First-principles data

Co$_{5}$Ge$_{2}$Pb$_{2}$Pd$_{3}$ (Pmm2, #25) (at 4.5 GPa) was studied in MACE-MPA-0 (machine-learned potential), where its average volume per atom equals 14.4 Å³ per atom.
Ge$_{2}$SbTe$_{5}$Y (P3m1, #156) (+2.4% uniaxial strain along [0001]) was studied in HSE06@PBE, where its calculated bandgap equals 0.86 eV.
Within MACE-MPA-0 (machine-learned potential), HgMg4S3Se2 (R3m) is found to have a lowest optical phonon frequency at Γ (imaginary shown as negative) of 22.48 cm⁻¹.
Within PBEsol, HfMo$_{2}$Ti (P2/m, #10) is found to have an average volume per atom of 16.6 Å³ per atom.
Within PBE+D3(BJ), GaIn$_{3}$Se$_{2}$Te$_{2}$ (P3m1, #156) is found to have an average volume per atom of 31.1 Å³ per atom.
Within r²SCAN, a two-dimensional crystal of thallium monoiodide (remark: without LO-TO splitting) is found to have a top zone-centre optical mode of 88 cm⁻¹.
As$_{8}$Ge$_{3}$Sn$_{3}$ (R$\bar{3}$m, #166) was studied in MACE-MPA-0 (machine-learned potential), where its incompressibility equals 53 GPa.
Within PET-OMAD-S+D3(BJ) (machine-learned potential), 2H-WSSe (P63mc) is found to have an average volume per atom of 17.6 Å³ per atom.
Within rSCAN, Hg$_{4}$MgO$_{5}$ (R3m, #160) is found to have a calculated bandgap of 0.00 eV.
In the lab, InN (F-43m) shows a highest zone-centre phonon of 457 cm⁻¹ (film, Raman scattering). Within GFN1-xTB (tight binding), indium mononitride (+0.75% uniaxial strain along [1-100]) (remark: without LO-TO splitting) is found to have a top zone-centre optical mode of 431 cm⁻¹.
Ca$_{2}$Hf$_{3}$O$_{9}$Pb (P4/mmm, #123) was studied in MACE-MPA-0 (machine-learned potential), where its enthalpy of formation equals -3.17 eV/atom.
Fe$_{2}$MnNi$_{3}$ (C2/m, #12) (-1.5% biaxial strain in the (100) plane) was studied in PBEsol, where its average volume per atom equals 10.6 Å³ per atom.
PbRuO3 (R3m) was studied in PET-OMat-S (machine-learned potential), where its average volume per atom equals 12.8 Å³ per atom.
HfNbTi2O8 (Cm, no. 8) (+1.5% biaxial strain in the (001) plane, other dimensions held) was studied in PBE (remark: doubtful), where its electronic density of states near the Fermi level (within about 0.4 eV) equals 0.370 states/eV per atom.
When InP (F-43m) is measured, the Knoop hardness is 4.51 GPa, the longitudinal speed of sound is 5.13 km/s (zincblende, 300 K), the transverse speed of sound is 3.103 km/s (zincblende, 300 K, one of two shear modes) and the Debye temperature is 321 K (zincblende, 0 K). zinc-blende InP (F-43m) was studied in GFN1-xTB (tight binding), where its calculated Vickers hardness (empirical relation) equals 3.939 GPa, its polycrystalline P-wave velocity equals 4.756 km s⁻¹, its transverse elastic wave velocity in the polycrystal equals 2.397 km s⁻¹ and its Debye temperature (elastic) equals 267.9 K.
Al$_{2}$BInP$_{4}$ (Pm, #6) (on the lattice of InBAl2As4) was studied in PET-OMat-S+D3(BJ) (machine-learned potential) (remark: without LO-TO splitting), where its top zone-centre optical mode equals 556 cm⁻¹.
Cl$_{4}$CuIn (P2/m, #10) (at 8 GPa) was studied in LDA, where its calculated minimum direct energy gap equals 0.906 eV.
Within HSE06, Sn2ZrTiO6 (Pmm2) is found to have a calculated bandgap of 2.77 eV.
Within GW (G0W0@LDA), HfS$_{4}$Sn (P$\bar{3}$m1, #164) is found to have a calculated bandgap of 1.87 eV.
Within PBEsol, O$_{6}$OsSr$_{2}$Zn (P4/mmm, #123) (remark: doubtful: it includes the strain energy of another functional's geometry) is found to have an enthalpy of formation of -1.93 eV/atom.
Ge$_{2}$Hf$_{3}$ (P4/mbm, #127) was studied in r²SCAN, where its average volume per atom equals 18.7 Å³ per atom.
tetragonal Ge3SSeTe (I4mm, no. 107) was studied in PET-OMat-S (machine-learned potential), where its lowest optical phonon frequency at Γ (imaginary shown as negative) equals -112.9 cm⁻¹.
Zn2Al2O5 (P63/mmc) (at 12 GPa) was studied in r²SCAN, where its calculated bandgap equals 2.89 eV.
In the lab, YNbO4 (β-fergusonite, C2/c) shows a density of 5.57 g/cm³ (calculated from cell). yttrium orthoniobate (P$\bar{4}$m2, #115) was studied in PBEsol, where its theoretical density equals 6.041 g/cm³, its mean NN distance equals 2.088 Å, its lattice parameter a equals 3.555 Å, its c equals 5.346 Å and its ⟨d⟩ from the Y site to its 8 NNs equals 2.322 Å.